wurtzite indium monoarsenide (space group P6_3mc, no. 186), neutral oxygen in an interstitial position, 36-atom host supercell
functional: hybrid DFT (HSE06)
calculated largest eigenvalue gap in the neighborhood of the Fermi level: 0.725 eV
calculated electronic gap between occupied and empty levels: 0.725 eV
lab value: InAs (wurtzite, P63mc): band gap = 0.44 eV (nanostructure, 300 K, polarized photocurrent spectroscopy)

ScGaN2 (space group R-3m, no. 166)
functional: DFT (PBE)
calculated largest eigenvalue gap in the neighborhood of the Fermi level: 1.448 eV
calculated electronic gap between occupied and empty levels: 1.448 eV

BiSbSe3, substitutional arsenic on the selenium site (next to 3 Sb) in a sheet, 1 out of 21
functional: DFT (PBEsol)
remark: doubtful: the moment doesn't fit the electron count, so bands are partly filled on this k-mesh
calculated largest eigenvalue gap in the neighborhood of the Fermi level: 0.503 eV
calculated electronic gap between occupied and empty levels: 0.000 eV

Sn3S2Se4 (space group P-3m1, no. 164), substitutional iodine on the selenium site (site 1 of 2), 1 out of 16
functional: DFT (r2SCAN)
remark: doubtful
calculated largest eigenvalue gap in the neighborhood of the Fermi level: 0.643 eV

Mg2SnGeO6 (space group R3, no. 146), neutral magnesium vacancy defect (site 2 of 2), 40-atom host supercell
functional: DFT (PBEsol)
calculated largest eigenvalue gap in the neighborhood of the Fermi level: 1.938 eV
calculated electronic gap between occupied and empty levels: 0.131 eV

B-ditantalum pentoxide, substitutional nitrogen on the oxygen site (site 1 of 3), 10% N-doped
functional: DFT (PBEsol)
calculated largest eigenvalue gap in the neighborhood of the Fermi level: 2.160 eV
calculated electronic gap between occupied and empty levels: 0.000 eV
lab value: undoped Ta2O5 (phase not stated): band gap = 4.0 eV (approximate)

LuVS4 (space group I4_1/amd, no. 141), substitutional titanium on the vanadium site, 1 out of 6
functional: AM05
calculated largest eigenvalue gap in the neighborhood of the Fermi level: 0.567 eV
calculated electronic gap between occupied and empty levels: 0.000 eV

Ge3N4 (space group P31c), neutral O interstitial, 28-atom cell
functional: HSE06@PBE
calculated largest eigenvalue gap in the neighborhood of the Fermi level: 3.311 eV
calculated electronic gap between occupied and empty levels: 3.311 eV

hexagonal Ge2Sb2Te5 (space group P-3m1), Pb substituting for Sb, 1 in 8
functional: DFT (PBE)
calculated largest eigenvalue gap in the neighborhood of the Fermi level: 0.362 eV
calculated electronic gap between occupied and empty levels: 0.000 eV
lab value: undoped Ge2Sb2Te5 (hexagonal, P-3m1): optical gap = 0.5 eV

WMoSe2Te2 (space group P3m1, no. 156), substitutional sulfur on the selenium site (site 1 of 4), 1 out of 12
functional: DFT (r2SCAN)
calculated largest eigenvalue gap in the neighborhood of the Fermi level: 0.520 eV
calculated electronic gap between occupied and empty levels: 0.520 eV

zinc telluride (ZnTe) (space group I-4m2, no. 119), substitutional lithium on the zinc site, biaxial ε∥ = +1.5% on (001), 25% Li
functional: DFT (PBEsol)
calculated largest eigenvalue gap in the neighborhood of the Fermi level: 1.488 eV
calculated electronic gap between occupied and empty levels: 0.000 eV
lab value: undoped ZnTe (phase not stated): band gap = 2.26 eV (300 K, direct; zincblende and wurtzite not distinguished)

HfZrSiGeO8 (space group I-4m2, no. 119), neutral oxygen vacancy defect (next to 1 Si), 36-atom host supercell
functional: HSE06@PBE
calculated largest eigenvalue gap in the neighborhood of the Fermi level: 3.703 eV
calculated electronic gap between occupied and empty levels: 3.703 eV

gallium monophosphide (GaP) (space group P3m1, no. 156), substitutional carbon on the phosphorus site, 1 out of 18
functional: PBE+D3(BJ)
calculated largest eigenvalue gap in the neighborhood of the Fermi level: 1.308 eV
calculated electronic gap between occupied and empty levels: 0.000 eV
lab value: undoped GaP (zincblende, F-43m): band gap = 2.25 eV (300 K)

cadmium difluoride (CdF2) (space group I4/mmm, no. 139), substitutional oxygen on the fluorine site, biaxial ε∥ = -1.2% on (001), 6.25% O
functional: PBE+D4
calculated largest eigenvalue gap in the neighborhood of the Fermi level: 2.106 eV
calculated electronic gap between occupied and empty levels: 0.000 eV
lab value: undoped CdF2 (Fm-3m): band gap = 7.8 eV (an indirect gap, at an unstated temperature)

nitratine (NaNO3) (space group R-3c)
functional: TPSS
calculated largest eigenvalue gap in the neighborhood of the Fermi level: 3.322 eV
calculated electronic gap between occupied and empty levels: 3.322 eV

CaCdF4 (space group R-3m, no. 166)
functional: PBE+D3(BJ)
calculated largest eigenvalue gap in the neighborhood of the Fermi level: 4.449 eV
calculated electronic gap between occupied and empty levels: 4.449 eV